r2SCAN+rVV10 gives HgSiSbH [P3m1] a density of 5.570 g/cm3, an average nearest-neighbour interatomic distance of 2.144 Å, a unit-cell parameter a of 3.966 Å and a mean Sb-site bond distance (CN = 3) of 2.581 Å.
DFT-HSE06 predicts that Ag2Al2STe2Se [C2] has a density of 4.926 g/cm3, an average nearest-neighbour interatomic distance of 2.467 Å, a unit-cell parameter a of 12.73 Å, a lattice parameter b of 6.297 Å, a c-axis lattice parameter of 6.036 Å and a conventional-cell β of 117.7 degrees.
DFT-r2SCAN gives ScZrRuPt [F-43m] a density of 10.27 g/cm3, an average nearest-neighbour interatomic distance of 2.832 Å, a unit-cell parameter a of 6.540 Å and a mean Pt-site bond distance (CN = 8) of 2.832 Å.
DFT-r2SCAN predicts that zinc-blende ZnS [F-43m] (+2% uniaxial strain along [110]) has a density of 4.108 g/cm3, an average nearest-neighbour interatomic distance of 2.334 Å, a shortest S–neighbor distance in the first coordination shell of 2.334 Å, a longest S bond length in the first coordination shell of 2.344 Å and an average lateral strain of -0.593 %. Experimentally, unstrained ZnS (β (cubic), F-43m) has a density of 4.1 g/cm³ (theoretical density).
DFT-r2SCAN gives cubic BaF2 [Fm-3m] (started as C2/m) a density of 4.918 g/cm3, an average nearest-neighbour interatomic distance of 2.679 Å, a unit-cell parameter a of 6.187 Å and a d_min(Ba–any atom) of 2.679 Å. In experiments on it, the density is 4.89 g/cm³ (printed as specific gravity) and a = 6.19 Å.
DFT-HSE06 predicts that Mg5S4Se [R3m] has a density of 2.333 g/cm3, an average nearest-neighbour interatomic distance of 2.461 Å, a unit-cell parameter a of 4.043 Å, a c-axis lattice parameter of 49.58 Å and a mean Mg-site bond distance (CN = 4) of 2.478 Å.
DFT-r2SCAN gives Cu2HgTiSe4 [I-42m] a density of 6.138 g/cm3, an average nearest-neighbour interatomic distance of 2.449 Å, a unit-cell parameter a of 5.760 Å, a c-axis lattice parameter of 11.28 Å and a mean Ti-site bond distance (CN = 4) of 2.420 Å.
DFT-r2SCAN gives Sr2K2AsPO8 [Amm2] a density of 3.677 g/cm3, an average nearest-neighbour interatomic distance of 1.889 Å, a unit-cell parameter a of 7.857 Å, a lattice parameter b of 5.800 Å, a c-axis lattice parameter of 9.657 Å and a first-shell ⟨d⟩ at the K site of 2.702 Å.
DFT-r2SCAN predicts that Sr4BeCdP2As2 [Pm] has a density of 4.047 g/cm3, an average nearest-neighbour interatomic distance of 2.588 Å, a unit-cell parameter a of 7.546 Å, a lattice parameter b of 4.218 Å, a c-axis lattice parameter of 9.186 Å and a conventional-cell β of 106.4 degrees.
HSE06+D3 gives SnCl3 [R-3] a density of 2.499 g/cm3, an average nearest-neighbour interatomic distance of 2.304 Å, a unit-cell parameter a of 6.680 Å, a c-axis lattice parameter of 23.22 Å and a mean Sn-site bond distance (CN = 3) of 2.304 Å.
DFT-HSE06 gives CdZnSn2O6 [R3] a density of 6.977 g/cm3, an average nearest-neighbour interatomic distance of 2.058 Å, a unit-cell parameter a of 5.388 Å, a c-axis lattice parameter of 14.52 Å and a mean Cd-site bond distance (CN = 6) of 2.335 Å.
DFT-r2SCAN gives BeZnPbSiAs4 [I-4] a density of 5.612 g/cm3, an average nearest-neighbour interatomic distance of 2.385 Å, a unit-cell parameter a of 5.613 Å, a c-axis lattice parameter of 11.44 Å and a mean Pb-site bond distance (CN = 4) of 2.677 Å.
DFT-r2SCAN predicts that Ba2AgCuAs2 [P-6m2] has a density of 6.195 g/cm3, an average nearest-neighbour interatomic distance of 2.879 Å, a unit-cell parameter a of 4.501 Å, a c-axis lattice parameter of 9.104 Å and a mean Ba-site bond distance (CN = 12) of 3.454 Å.
DFT-r2SCAN gives SrNiMn2 [R3m] (remark: not the ground state) a density of 4.689 g/cm3, an average nearest-neighbour interatomic distance of 2.668 Å, a unit-cell parameter a of 4.300 Å, a c-axis lattice parameter of 17.00 Å and a mean Mn-site bond distance (CN = 6) of 2.586 Å.
DFT-HSE06 gives ordered Cs1.5Li1.5Sb [R-3m] a density of 3.446 g/cm3, an average nearest-neighbour interatomic distance of 3.171 Å, a unit-cell parameter a of 6.786 Å, a c-axis lattice parameter of 24.03 Å and a mean Sb-site bond distance (CN = 3) of 2.682 Å.
DFT-r2SCAN gives MgSnZn2Te4 [I-4] a density of 4.828 g/cm3, an average nearest-neighbour interatomic distance of 2.731 Å, a unit-cell parameter a of 6.569 Å, a c-axis lattice parameter of 12.50 Å and a mean Mg-site bond distance (CN = 4) of 2.828 Å.
DFT-r2SCAN predicts that Ta2W2Re [I4mm] has a density of 18.56 g/cm3, an average nearest-neighbour interatomic distance of 2.746 Å, a unit-cell parameter a of 3.193 Å, a c-axis lattice parameter of 16.07 Å and a mean Re-site bond distance (CN = 8) of 2.752 Å.
DFT-HSE06 gives CaC2-II [C2/c] a density of 2.190 g/cm3, an average nearest-neighbour interatomic distance of 1.687 Å, a unit-cell parameter a of 6.633 Å, a lattice parameter b of 4.170 Å, a c-axis lattice parameter of 7.329 Å and a conventional-cell β of 106.4 degrees. In the lab, it shows a density of 2.17 g/cm³ (II, X-ray density) and a = 6.6, b = 4.19, c = 7.31 Å (83 K, on the paper's own axes).
DFT-r2SCAN predicts that Cd2Hg2S3Te [Pm] has a density of 6.321 g/cm3, an average nearest-neighbour interatomic distance of 2.590 Å, a unit-cell parameter a of 7.004 Å, a lattice parameter b of 4.298 Å, a c-axis lattice parameter of 7.415 Å and a conventional-cell β of 90.11 degrees.
rVV10 predicts that ZrWSe2Te2 [P-6m2] (remark: doubtful) has a density of 7.527 g/cm3, a unit-cell parameter a of 3.500 Å, a c-axis lattice parameter of 14.32 Å and a mean Zr-site bond distance (CN = 6) of 2.946 Å.
DFT-r2SCAN predicts that MgSeO4 [I-4] has a density of 2.509 g/cm3, an average nearest-neighbour interatomic distance of 1.693 Å, a unit-cell parameter a of 5.354 Å, a c-axis lattice parameter of 7.726 Å and a d_min(Mg–any atom) of 1.939 Å.
DFT-HSE06 predicts that Rb2S [P42/mnm] has a density of 2.365 g/cm3, an average nearest-neighbour interatomic distance of 3.263 Å, a unit-cell parameter a of 7.400 Å, a c-axis lattice parameter of 5.206 Å and a mean Rb-site bond distance (CN = 3) of 3.264 Å. When Rb2S (cubic, Fm-3m) is measured, the density is 2.91 g/cm³ (298 K).
DFT-r2SCAN gives Ti2CrMn2Fe [C2/m] (remark: doubtful) a density of 6.426 g/cm3, an average nearest-neighbour interatomic distance of 2.513 Å, a unit-cell parameter a of 8.151 Å, a lattice parameter b of 5.004 Å, a c-axis lattice parameter of 4.758 Å and a conventional-cell β of 123.4 degrees.
DFT-r2SCAN gives LaScCu2O2Te2 [P4mm] a density of 6.630 g/cm3, an average nearest-neighbour interatomic distance of 2.424 Å, a unit-cell parameter a of 3.984 Å, a c-axis lattice parameter of 9.437 Å and a mean La-site bond distance (CN = 4) of 2.387 Å.
DFT-r2SCAN gives HfPbGe2O8 [Cmm2] a density of 8.138 g/cm3, an average nearest-neighbour interatomic distance of 1.931 Å, a unit-cell parameter a of 6.569 Å, a lattice parameter b of 6.578 Å, a c-axis lattice parameter of 6.223 Å and a mean Pb-site bond distance (CN = 6) of 2.146 Å.
DFT-r2SCAN gives CoIrGe2Si2 [R-3m] a density of 8.443 g/cm3, an average nearest-neighbour interatomic distance of 2.357 Å, a unit-cell parameter a of 3.905 Å, a c-axis lattice parameter of 20.22 Å and a mean Ir-site bond distance (CN = 8) of 2.530 Å.
DFT-r2SCAN gives Nb2AlC [R3m] a density of 6.418 g/cm3, an average nearest-neighbour interatomic distance of 2.352 Å, a unit-cell parameter a of 3.094 Å, a c-axis lattice parameter of 21.05 Å and a mean Nb-site bond distance (CN = 3) of 2.184 Å. In experiments on Nb2AlC (P63/mmc), the density is 6.5 g/cm³.
DFT-r2SCAN gives Y3Bi5O4 [C2] a density of 7.713 g/cm3, an average nearest-neighbour interatomic distance of 2.404 Å, a unit-cell parameter a of 7.066 Å, a lattice parameter b of 12.41 Å, a c-axis lattice parameter of 7.009 Å and a conventional-cell β of 105.5 degrees.
DFT-HSE06 predicts that Cd6Se3Te2S [P31m] has a density of 5.466 g/cm3, an average nearest-neighbour interatomic distance of 2.645 Å, a unit-cell parameter a of 7.642 Å, a c-axis lattice parameter of 7.200 Å, a mean separation ⟨d⟩ between tellurium and its 4 closest neighbors of 2.819 Å and a mean separation ⟨d⟩ between sulfur and its 4 closest neighbors of 2.551 Å.
DFT-r2SCAN gives KBeAs [P-6m2] a density of 3.001 g/cm3, an average nearest-neighbour interatomic distance of 2.639 Å, a unit-cell parameter a of 3.875 Å, a c-axis lattice parameter of 5.235 Å and a mean K-site bond distance (CN = 12) of 3.443 Å.
DFT-r2SCAN gives Fe3GaSi2 [P6/mmm] a density of 6.021 g/cm3, an average nearest-neighbour interatomic distance of 2.409 Å, a unit-cell parameter a of 4.915 Å, a c-axis lattice parameter of 3.868 Å and a mean Si-site bond distance (CN = 9) of 2.545 Å.
DFT-r2SCAN predicts that TaTiAu8 [Cmmm] has a density of 17.25 g/cm3, an average nearest-neighbour interatomic distance of 2.856 Å, a unit-cell parameter a of 4.166 Å, a lattice parameter b of 20.04 Å, a c-axis lattice parameter of 4.161 Å and a mean Ti-site bond distance (CN = 12) of 2.863 Å.